DFT results

Q: What does optB86b-vdW give for In$_{5}$PAs$_{4}$ (I$\bar{4}$m2, no. 119) (+4.5% (001) biaxial strain)?
A: The calculated bandgap energy is 0.00 eV.

Q: What does HSEsol give for InB$_{2}$N$_{3}$ (P3m1, no. 156) (under uniaxial strain of -3.6% in the [0001] direction)?
A: The calculated bandgap energy is 1.55 eV.

Task: estimate the PBEsol result for CdSn$_{4}$S$_{2}$Te$_{3}$ (I4mm, no. 107) (under 1 GPa pressure).
Answer: calculated bandgap energy 0.00 eV

Q: What does vdW-DF-C09 give for TaWMo$_{2}$N$_{4}$ (P3m1, no. 156) (under uniaxial strain of +0.5% in the [0001] direction)?
A: The calculated bandgap energy is 0.00 eV.

Q: What does HSE06@PBE give for aluminium fluoride (AlF$_{3}$) (Pm$\bar{3}$m, no. 221) (+2% (001) biaxial strain)?
A: The calculated bandgap energy is 9.74 eV.
When unstrained AlF3 (R-3c) is measured, the band gap is 11.0 eV (approximate value).

Task: estimate the revPBE result for a sheet of CoWS2Br2.
Answer: calculated bandgap energy 0.00 eV

Task: estimate the GW (G₀W₀@PBE) result for SrSe (Fm-3m).
Answer: calculated bandgap energy 3.38 eV
In the lab, SrSe (Fm-3m) shows a band gap of 3.81 eV (NaCl structure, 2 K, indirect, X-Gamma).

Task: estimate the HSE06 result for Sn$_{6}$SSe$_{2}$Te$_{3}$ (C2, no. 5) (lattice fixed to that of Pb$_{6}$SSe$_{2}$Te$_{3}$).
Answer: calculated bandgap energy 0.43 eV

Task: estimate the PBE0@PBE result for Na$_{2}$ZrMoO$_{6}$ (R3, no. 146).
Answer: calculated bandgap energy 4.51 eV

Q: What does LDA give for TaReSe$_{4}$ (P$\bar{6}$m2, no. 187) (under 2 GPa pressure)?
A: The calculated bandgap energy is 0.00 eV.

Task: estimate the HSE06@PBE result for SnGe$_{4}$SiN$_{8}$ (R3m, no. 160).
Answer: calculated bandgap energy 3.21 eV

Q: What does GW (G₀W₀@LDA) give for HfPtS$_{4}$ (P2/m, no. 10) ((100) in-plane biaxial strain of +2.4%, no out-of-plane cell relaxation) (remark: doubtful: the step to a band edge, which was taken from another method's bands, may not hold here)?
A: The calculated bandgap energy is 1.32 eV.

Q: What does HSE06@PBE give for PbCaHfSnO$_{6}$ (F$\bar{4}$3m, no. 216)?
A: The calculated bandgap energy is 4.89 eV.

Q: What does PBEsol give for Cu3Al5 (Pm) (-1% uniaxial strain along [100])?
A: The calculated bandgap energy is 0.00 eV.

Task: estimate the PBEsol result for natisite-type lithium titanium silicate (+0.75% (001) biaxial strain).
Answer: calculated bandgap energy 3.31 eV

Q: What does HSE06@PBE give for yttrium niobate (YNbO$_{4}$) (I$\bar{4}$m2, no. 119)?
A: The calculated bandgap energy is 3.83 eV.
As measured, YNbO4 (monoclinic fergusonite, C2/c) has a band gap of 4.55 eV (powder, UV-vis diffuse reflectance).

Task: estimate the GW (G₀W₀@LDA) result for rock-salt LiCl (Fm-3m).
Answer: calculated bandgap energy 9.20 eV
In the lab, LiCl (Fm-3m) shows a band gap of 9.4 eV (NaCl structure).

Q: What does HSE06+D3(BJ)-ATM give for Y$_{2}$ScTiO$_{6}$ (I4/m, no. 87)?
A: The calculated bandgap energy is 0.00 eV.

Q: What does HSE06@PBE give for greenockite (cadmium sulphide)?
A: The calculated bandgap energy is 2.12 eV.
In the lab, it shows a band gap of 2.5 eV (wurtzite, bulk).

Q: What does PBE0 give for sulvanite copper tantalum telluride?
A: The calculated bandgap energy is 2.54 eV.

Q: What does r2SCAN give for beta-Cu2HgI4 (I-42m) (+1.2% biaxial strain in the (100) plane)?
A: The calculated bandgap energy is 0.85 eV.
In experiments on Cu2HgI4 (I-42m), the band gap is 1.96 eV (film, optical measurement).

Q: What does r2SCAN give for BeZnO$_{2}$ (P3m1, no. 156) (+0.75% (0001) biaxial strain)?
A: The calculated bandgap energy is 2.71 eV.

Task: estimate the HSE06@PBE result for CsKHfF6 (P3m1) (+2.4% biaxial strain in the (0001) plane).
Answer: calculated bandgap energy 9.34 eV

Q: What does HSE06 give for CdHgSeTe (Pmm2, no. 25)?
A: The calculated bandgap energy is 0.21 eV.